DFT results

| crystal | symmetry | functional | V/N [Å³/atom] | lab value |
|---|---|---|---|---|
| Rb2S | P42/mnm | MACE-MPA-0+D3(BJ) (machine-learned potential) | 46.3 | Rb2S (Fm-3m): volume 37.31 Å³/atom (diffraction) |